Simulation summary

compound	symmetry	case	experimental value	theory	remark	formation energy [eV/atom]
TaMo₃S₈	#44	-	-	PBE+D3(BJ)	-	-1.04
CrPS₄ (chromium phosphorus tetrasulfide)	-	2D sheet	-	DFT-r2SCAN	-	-0.62
CoRh₃Ag₂Cu₂	#1	-	-	DFT (LDA)	doubtful: it includes the strain energy of another functional's geometry	0.23
AuGe₂	#225	-	-	PET-MAD-S 1.6 (machine-learned potential)	-	0.16
L21 Ru₂FeSn	-	-	-	DFT-PBEsol	-	0.00
TaWCN	#25	-	-	DFT (LDA)	doubtful: it includes the strain energy of another functional's geometry	-0.77
ordered NbMoS₁.₅SeTe₁.₅	#6	-	-	DFT (LDA)	doubtful: it includes the strain energy of another functional's geometry	-0.77
Ta2TiGe2Si4	C222	-	-	rSCAN	doubtful: it includes the strain energy of another functional's geometry	-0.41
NiAuSn₈	#21	-	-	DFT-r2SCAN	-	0.01
C₃Si₅	#160	-	-	DFT-r2SCAN	doubtful: it includes the strain energy of another functional's geometry	0.21
ordered PtSe₀.₂₅S₁.₇₅	#156	2D sheet, number of layers: 1	-	PET-OMat-S+D3(BJ) (machine-learned potential)	-	-0.33
rock-salt SnSe	Fm-3m	-	SnSe (Pnma): formation enthalpy = -83.27 kJ/mol (298 K, Knudsen effusion mass spectrometry)	rev-vdW-DF2	-	-0.49
Al3GaP4	P-43m	-	-	PET-MAD-S 1.6 (machine-learned potential)	-	-0.68
PtS₂ (platinum disulphide)	#205	-	PtS2 (P-3m1): formation enthalpy = -108.8 kJ/mol	DFT-PBEsol	-	-0.22
Ti₇CN₆	#166	-	-	DFT-PBEsol	-	-1.82
BeFeNi2	P4/mmm	-	-	DFT-PBE	-	-0.25
In2AlSb3	P3m1	-	-	DFT-r2SCAN	-	-0.23
Ni₂As	#189	-	-	PW91	-	-0.23
MnCoP	#189	-	-	PET-OMat-S (machine-learned potential)	-	-0.64
CaHF (calcium fluoride hydride)	#216	-	-	DFT-PBE	-	-2.23
ordered In₁.₅Ga₀.₅S₃	#146	-	-	DFT-PBE	-	-0.52
ordered Ge₀.₇₅Si₀.₂₅	#115	-	-	DFT-r2SCAN	doubtful: it includes the strain energy of another functional's geometry	0.02
ZnSnO₂	#8	-	-	DFT-PBEsol	-	-1.36
ordered Hf₀.₅Zr₀.₅TaO₄	#82	-	-	DFT-PBEsol	-	-2.99
PbSnSe₂	#166	-	-	DFT-PBEsol	-	-0.48
Na₂HgO₂	#139	-	-	DFT-PBEsol	doubtful: it includes the strain energy of another functional's geometry	-1.09
ordered Sn₀.₅Si₀.₅O₂	#113	-	-	PBE+D3(BJ)	doubtful: it includes the strain energy of another functional's geometry	-2.14
NaLiSn4As4	P2/m	-	-	PBE+rVV10L	doubtful: it includes the strain energy of another functional's geometry	-0.26
SnPbSi2Ge4	I-4	-	-	DFT-PBE	-	0.11
ordered Hf₀.₅Ti₀.₅O₂	#12	-	HfTiO4 (orthorhombic alpha-PbO2 type, disordered, Pbcn): formation enthalpy = -2034 kJ/mol (powder, 298 K, oxide-melt solution calorimetry with tabulated oxide enthalpies)	MACE-MPA-0 (machine-learned potential)	-	-3.43
Ti3Co2NiGeSi2	Pm	-	-	MACE-MPA-0 (machine-learned potential)	-	-0.74
gamma-gallium monoselenide	#160	-	GaSe (phase not stated): formation enthalpy = -38 kcal/mol (298 K)	DFT (LDA)	doubtful: it includes the strain energy of another functional's geometry	-0.53